DFT results

1. monoclinic Au<sub>2</sub>TlSb<sub>2</sub> (#12): r2SCAN+rVV10 ρ 11.09 g/cm3, decomposition energy ΔE<sub>d</sub> (compound minus competing phases) 6 meV per atom, cohesive energy per atom 3.18 eV atom⁻¹, N(E<sub>F</sub>) 0.27 per eV per atom
2. BaS3 (P-421m): HSE06 computed minimum direct band gap 2.49 eV, computed electronic band gap E<sub>g</sub> with SOC included 2.46 eV, ρ 3.86 g/cm3, decomposition energy ΔE<sub>d</sub> (compound minus competing phases) 3 meV per atom [observed: density = 3.94 g/cm³ (single crystal, X-ray density, X-ray diffraction); BaS3 (P-421m): optical gap = 2.6 eV (give or take 0.1, at room temperature, from a Tauc plot of transmittance, on a polycrystalline film), band gap = 2.6 eV (film, 295 K, optical transmission)]
3. orthorhombic CuHg<sub>2</sub>GaS<sub>4</sub> (#31): r2SCAN magnetic moment 0.00 Bohr magnetons per atom
4. triclinic LiCu<sub>15</sub>Al<sub>16</sub>Se<sub>24</sub>S<sub>8</sub> (#1): B3LYP E<sub>f</sub> -0.99 eV atom⁻¹
5. Sc3SeS2 (Immm): r2SCAN+rVV10 elongation ratio of the Wulff shape 1, flatness of the Wulff construction 1.035, average surface energy of the equilibrium crystal shape 0.70 J/m², formation energy E<sub>f</sub> of 5 nm NPs -1.919 eV atom⁻¹, degree of sphericity of the equilibrium crystal habit 0.81
6. orthorhombic Ti<sub>3</sub>AlO (#63), (130) facet: r2SCAN E<sub>surf</sub> 1.81 J/m²
7. Heusler Au<sub>2</sub>ZrIn, (211) facet: r2SCAN E<sub>surf</sub> 1.19 J/m²
8. triclinic Gd<sub>3</sub>Mo<sub>6</sub>SbO<sub>24</sub> (#1): r2SCAN (remark: the magnetic order is undecided) largest atomic magnetic moment 6.89 μB, net magnetization 0.52 T, energy of the lowest non-ferromagnetic order relative to the ferromagnetic state 0.0 meV per magnetic atom
9. rhombohedral CoMo<sub>17</sub>N<sub>36</sub> (#160): r2SCAN bulk elastic modulus 338 GPa
10. NbAs (I41md): r2SCAN magnetic moment 0.00 Bohr magnetons per atom
11. cubic Sm<sub>2</sub>MgS<sub>4</sub> (#227): r2SCAN (remark: 4f moments left out) magnetic moment 0.00 Bohr magnetons per atom
12. monoclinic Ag<sub>2</sub>HgGeTe<sub>2</sub>S<sub>2</sub> (#5): r2SCAN r2SCAN high-frequency relative permittivity 10.88
13. ZnGa<sub>2</sub>O<sub>4</sub> spinel: evGW0 computed energy gap 5.27 eV
14. trigonal Ca<sub>2</sub>Bi<sub>2</sub>Se<sub>5</sub> (#164): r2SCAN magnetic moment 0.00 Bohr magnetons per atom
15. Ta5B6 (Cmmm), dilute Cd solute: r2SCAN enthalpy of solution of Cd 3.16 eV, solution enthalpy ΔH<sub>sol</sub> of Cd at the solid solubility limit 3.16 eV, relaxation volume of the Cd solute 2.7 Å3
16. orthorhombic KO<sub>2</sub> (#71): r2SCAN E<sub>f</sub> -0.95 eV atom⁻¹ [observed: KO2 (tetragonal CaC2 type, I4/mmm): formation enthalpy = -280 kJ/mol (298 K)]